DFT results

| Crystal | Space group | System | Method | Result | measured |
|---|---|---|---|---|---|
| magnesium zinc oxide (MgZnO2) | Cm | - | TPSS | computed Eg^dir 2.119 eV | MgZnO2 (alloy, P63mc): band gap = 4.5 eV (film) |
| Ga3AlN2P2 | Cmm2 | (001) in-plane biaxial strain of +3.6% | MACE-MPA-0 (machine-learned potential) | frequency of the lowest Γ-point optical mode (negative values denote imaginary frequencies) 103.0 cm⁻¹ | - |
| SnSi2O6 | C2 | +3% strain along the [100] axis, no transverse cell relaxation | rigid-ion Morse (force field) | frequency of the lowest Γ-point optical mode (negative values denote imaginary frequencies) 84.52 cm⁻¹ | - |
| iron niobium selenide (FeNbSe4) | P-6m2 | - | rev-vdW-DF2 | calculated density 6.343 g/cm^3; avg. NN distance rNN 2.509 Å; lattice parameter a 3.389 Å; c 12.23 Å; average of the 6 shortest interatomic distances from the Nb site 2.594 Å | - |
| lead tin selenide (Pb4SnSe5) | I4/mmm | (001) in-plane biaxial strain of +1.5% | DFT (PBEsol) | E_strained − E_unstrained 5.349 meV atom⁻¹; mean in-plane normal stress in the tension-positive convention 1.993 GPa | - |
| GeTeO4 | Cmmm | - | DFT (PBEsol) | enthalpy of formation -1.24 eV/atom | - |
| SnGe7Se8 | Cm | - | PBE0@PBE | computed Eg^dir 2.113 eV | - |
| Co5Pd3 intermetallic | C2/m | -4.5% strain along the [010] axis, no transverse cell relaxation | MEAM (force field) | E_strained − E_unstrained 33.52 meV atom⁻¹; applied uniaxial stress (σ > 0 for tension) -20.26 GPa | - |
| LuEuAu2In intermetallic | P42/mnm | - | PBE+U | cell volume per atom 24.6 A^3/atom | - |
| AlBN2 | P-6m2 | - | DFT (r2SCAN) | computed electronic band gap 2.75 eV | - |
| TaCr2 | P63/mmc | at 15 GPa | DFT (PBE) | density of states N(E) averaged over approximately EF ± 0.4 eV 0.920 states/eV per atom | - |
| NiCuAl2 intermetallic | P3m1 | - | DFT (PBEsol) | density of states N(E) averaged over approximately EF ± 0.2 eV 0.427 states/eV per atom; average Fermi velocity 5.498 10⁵ m/s; direction-averaged Drude plasma frequency 6.161 eV; intraband plasma frequency ωp (E ∥ ab) 5.832 eV; c-axis unscreened plasma energy 6.773 eV; bulk resistivity × MFP, directional mean 9.504 10⁻¹⁶ Ω m² | - |
| SnGe3Se4 | - | atomically thin sheet, under an in-plane biaxial strain of -1.6% | HSE06@PBE | computed electronic band gap 1.18 eV | - |
| In6GaP5As2 | I4mm | - | LAK | density of states N(E) averaged over approximately EF ± 0.4 eV 0.383 states/eV per atom | - |
| In3Ga5Se6S2 | P3m1 | - | r2SCAN+D3(BJ) | cell volume per atom 25.6 A^3/atom | - |
| NaBeSb | P63/mmc | -1.6% biaxial strain in the (0001) plane | DFT (PBEsol) | E_strained − E_unstrained 6.322 meV atom⁻¹; mean in-plane normal stress in the tension-positive convention -2.681 GPa | - |